{"formula": "potassium cyanide", "sg": "Pmmn, #59", "case": "substitutional sulfur on the nitrogen site, site fraction 1/8", "xc": "revM06", "remark": "doubtful", "calculated widest band gap in the vicinity of the Fermi level [eV]": 3.371}
{"formula": "HfPtGe", "sg": "Pnma", "case": "Si substituting for Ge, 1 in 8", "xc": "r2SCAN meta-GGA", "energy of substitution [eV]": -0.64}
{"formula": "HfTa₃C₂As₂", "sg": "P3m1, #156", "xc": "r2SCAN meta-GGA", "mean density of states in a window of roughly ±0.4 eV centred on E_F [states/eV per atom]": 0.253}
{"formula": "W₂Si", "sg": "I4/mcm, #140", "case": "neutral tungsten vacancy defect, silicon-rich, 24 atoms/cell", "xc": "revTPSS", "remark": "doubtful: it includes the strain energy of another functional's geometry", "formation energy [eV]": 2.11}
{"formula": "TiV2Ir", "sg": "Ama2", "case": "(110) surface, 7.8 Å film", "xc": "vdW-DF-C09", "remark": "doubtful: it includes the strain energy of another functional's geometry", "E_surf [J m-2]": 3.52}
{"formula": "PtAgO₂", "sg": "P2/m, #10", "xc": "DFT-LDA", "volume [Å³/atom]": 13.0}
{"formula": "Ca₂Zn₂In", "sg": "P4/mbm, #127", "case": "substitutional silver on the indium site, site fraction 1/6", "xc": "DFT-LDA", "mean density of states in a window of roughly ±0.4 eV centred on E_F [states/eV per atom]": 0.614}
{"formula": "ZrNbB₂", "sg": "C2, #5", "case": "substitutional gallium on the boron site (9-fold site), site fraction 1/14", "xc": "r2SCAN+SOC", "mean density of states in a window of roughly ±0.4 eV centred on E_F [states/eV per atom]": 0.375}
{"formula": "TcF₂Cl₂", "sg": "Cmmm, #65", "case": "neutral chlorine on the technetium site, supercell size: 30 atoms", "xc": "optB88-vdW", "mean density of states in a window of roughly ±0.4 eV centred on E_F [states/eV per atom]": 0.891}
{"formula": "ordered Hf₀.₄Zr₀.₂Ti₀.₄S₂", "sg": "C2/m, #12", "case": "2D sheet, 2-layer slab", "xc": "r2SCAN+D3(BJ)", "remark": "doubtful", "m_e* [m_0]": 0.62}
{"formula": "HfFeRhAl", "case": "(110) surface slab, approx. thickness 9 Å, Ga instead of the outermost Al", "xc": "DFT (PBEsol)", "work function φ [eV]": 4.39}
{"formula": "LiNbO2", "sg": "P63/mmc", "xc": "GW (G₀W₀@HSE06)", "remark": "doubtful", "calculated widest band gap in the vicinity of the Fermi level [eV]": 2.656}
{"formula": "Ga2Al5N7", "sg": "C2/m", "case": "(100) surface, 9.1 Å film", "xc": "DFT-LDA", "remark": "doubtful: it includes the strain energy of another functional's geometry", "E_surf [J m-2]": 1.98}
{"formula": "ZrPdAg", "sg": "P63/mmc", "xc": "SOGGA", "remark": "doubtful: it includes the strain energy of another functional's geometry", "E_form [eV per atom]": -0.41}
{"formula": "Co₂PdNi₆", "sg": "C2/m, #12", "xc": "EAM (force field)", "volume [Å³/atom]": 11.5}
{"formula": "RuNi₂Cu", "sg": "P6̄m2, #187", "xc": "SevenNet-l3i5 (machine-learned potential)", "modulus of rigidity (Hill average) [GPa]": 61.17, "VRH Young's modulus [GPa]": 168.4, "C11 [GPa]": 314.4, "C12 [GPa]": 198.1, "C13 [GPa]": 153.9, "C33 [GPa]": 407.1}
{"formula": "Ta₂WMn", "sg": "Pmma, #51", "xc": "AM05", "volume [Å³/atom]": 15.2}
{"formula": "orthorhombic CuGeO3", "sg": "Pmma", "xc": "r2SCAN+D3(BJ)", "remark": "not the ground state", "volume [Å³/atom]": 11.7, "expt.": "volume 11.95 Å³/atom (diffraction)"}
{"formula": "Si₄C₃Ge", "sg": "Pmn2₁, #31", "case": "neutral germanium vacancy defect, supercell size: 32 atoms", "xc": "OFR2", "mean density of states in a window of roughly ±0.4 eV centred on E_F [states/eV per atom]": 0.114}
{"formula": "KH₃Cu₂S₂O₁₀", "sg": "C2/m, #12", "case": "neutral interstitial copper, supercell size: 36 atoms", "xc": "r2SCAN+D3(BJ)", "calculated widest band gap in the vicinity of the Fermi level [eV]": 2.418, "calculated gap between the highest occupied and lowest unoccupied levels [eV]": 0.000}
{"formula": "InAl₂NP₂", "sg": "Imm2, #44", "xc": "DSH", "calculated widest band gap in the vicinity of the Fermi level [eV]": 1.858, "calculated gap between the highest occupied and lowest unoccupied levels [eV]": 1.858}
{"formula": "HfPd9Sn2", "sg": "P4/mmm", "case": "As substituting for Sn, 1 in 4", "xc": "vdW-DF2", "mean density of states in a window of roughly ±0.4 eV centred on E_F [states/eV per atom]": 0.320}
{"formula": "LuPt2Si2", "sg": "P4/nmm", "case": "neutral Pt vacancy (5-fold site), 30-atom cell", "xc": "HISS", "mean density of states in a window of roughly ±0.4 eV centred on E_F [states/eV per atom]": 0.365}
{"formula": "V₅Al", "sg": "C2/m, #12", "case": "substitutional titanium on the vanadium site (site 2 of 3), site fraction 1/20", "xc": "r2SCAN+SOC", "remark": "doubtful: it includes the strain energy of another functional's geometry", "energy of substitution [eV]": 0.11}
{"formula": "CsCuCdSe₂", "sg": "Cmme, #67", "xc": "r2SCAN+rVV10", "E_form [eV per atom]": -0.82}
{"formula": "Ca4Al3Si", "sg": "Pmm2", "case": "neutral Ca vacancy (next to 3 Al and 4 Si), 32-atom cell", "xc": "r2SCAN meta-GGA", "mean radial displacement of the defect's first coordination shell (positive outward) [Å]": 0.021, "largest host-atom relaxation distance [Å]": 0.198}
{"formula": "Cd3ZnS3Se", "sg": "Amm2", "case": "Mn substituting for Zn, 1 in 4", "xc": "DFT (PBEsol)", "total spin moment m_s of the cell [μ_B]": 5, "largest local spin magnetic moment μ_spin [μ_B]": 4.202}
{"formula": "Pd₂Al", "sg": "Pnma, #62", "case": "substitutional lithium on the aluminum site, site fraction 1/8", "xc": "DFT (PBEsol)", "energy of substitution [eV]": 1.36}
{"formula": "Ba₂SrFeO₆", "sg": "I4/m, #87", "xc": "r2SCAN meta-GGA", "remark": "doubtful", "mean density of states in a window of roughly ±0.4 eV centred on E_F [states/eV per atom]": 0.398, "spin polarization P close to the Fermi level [%]": -87.78, "largest local spin magnetic moment μ_spin [μ_B]": 2.428}
{"formula": "Mg7CuO8", "sg": "P4/mmm", "xc": "DFT (PBEsol)", "remark": "doubtful: a missing or small moment may come from starting with too little spin, or none", "mean density of states in a window of roughly ±0.4 eV centred on E_F [states/eV per atom]": 0.143}
{"formula": "Ti3Te4", "case": "(110) film, about 7 Å thick, with Se for the outermost Te", "xc": "r2SCAN meta-GGA", "mean density of states in a window of roughly ±0.2 eV centred on E_F [states/eV per atom]": 0.507, "spin polarization P close to the Fermi level [%]": -3.11, "largest local spin magnetic moment μ_spin [μ_B]": 0.909}
{"formula": "In4Te2SeS", "sg": "R3m", "case": "Sn substituting for In (site 1 of 4), 1 in 16", "xc": "DFT-LDA", "remark": "doubtful: it includes the strain energy of another functional's geometry", "energy of substitution [eV]": 0.93}